Computed values

compound  symmetry  system  method  remark  result  experiment
phi-In₂Ag  -  neutral native indium interstitial (Inᵢ), 24 atoms per supercell  PBE  -  largest host-atom relaxation distance 1.106 angstrom  -
KAlF4  P4/mbm  -  PBEsol  -  static k value 8.8  -
Pt₂Si  P31m  neutral platinum antisite on the silicon site (Pt_Si) (site 2 of 2), 27 atoms per supercell  optB88-vdW  -  average DOS within approximately ±0.4 eV of the Fermi level 0.420 states/eV per atom  -
Sn₃Au(110)  P4/mmm  t_film = 8.4 Å  PW91  doubtful: it includes the strain energy of another functional's geometry  surface energy 0.38 J m⁻²  -
MoP₂  C2/m  -  PBEsol  -  a-axis length 8.437 angstrom; cell length b 3.124 angstrom; cell length c 7.445 angstrom; ρ 6.123 g/cm3; ⟨d_NN⟩ 2.380 angstrom; β angle of the conventional unit cell 119.2 degrees  c = 7.472 Å (X-ray diffraction, on the paper's own axes)
MgSn₃O₄  P1̄  -  MACE-MPA-0 (machine-learned potential)  -  bulk modulus 32 GPa  -
Ti2NbN3  I4/mmm  neutral Nb vacancy, 30-atom cell  r²SCAN  -  average DOS within approximately ±0.4 eV of the Fermi level 0.366 states/eV per atom  -
TaP(112̄0)  P6̄m2  t_film = 11.5 Å  r²SCAN  doubtful: it includes the strain energy of another functional's geometry  surface energy 2.72 J m⁻²  -
ordered Zr₀.₅Ti₀.₅Si₂(110)  F222  t_film = 8.6 Å  PBE  -  average DOS within approximately ±0.2 eV of the Fermi level 0.631 states/eV per atom  -
InGa2SbAs2  P3m1  Cd substituting for Ga (next to 1 As and 3 Sb), 25% Cd  PBEsol  -  a-axis length 4.186 angstrom; cell length c 10.69 angstrom; average distance from the dopant site to its 4 nearest neighbors 2.729 angstrom; change in cell volume per atom 1.787 %  -
Cd₂BaP₂  P3̄m1  neutral barium vacancy (V_Ba), 30 atoms per supercell  r²SCAN  -  mean radial displacement of the defect's first coordination shell (positive outward) 0.066 angstrom; largest host-atom relaxation distance 0.090 angstrom  -
Hf₃Se₅S  -  2D sheet  PBEsol  -  ⟨d_NN⟩ 2.595 angstrom; vertical height h between the lowest and highest atoms 3.162 angstrom; a-axis length 6.385 angstrom; mean interatomic distance between selenium and its 3 nearest neighbouring atoms 2.656 angstrom; mean interatomic distance between sulfur and its 3 nearest neighbouring atoms 2.519 angstrom  -
tetragonal SiS₂(110)  I4̄2d  t_film = 9.5 Å  LDA  -  ⟨d_NN⟩ 2.074 angstrom; vertical distance between the film's topmost and bottommost nuclei 8.810 angstrom; shortest nearest-neighbor distance 1.940 angstrom  -
C  Fd3̄m  boron at a substitutional site (B_C), 1 out of 54  PBEsol  -  a-axis length 3.561 angstrom; average distance from the dopant site to its 4 nearest neighbors 1.582 angstrom; change in cell volume per atom 0.583 %  -
ordered Sb₂Se₀.₅Te₂.₅  C2/m  2D sheet, 2 monolayers  r²SCAN+rVV10  -  EA 4.42 eV  -
NiFe₂(010)  Immm  t_film = 6.8 Å  r²SCAN  -  net spin moment 2.16 Bohr magnetons per atom  -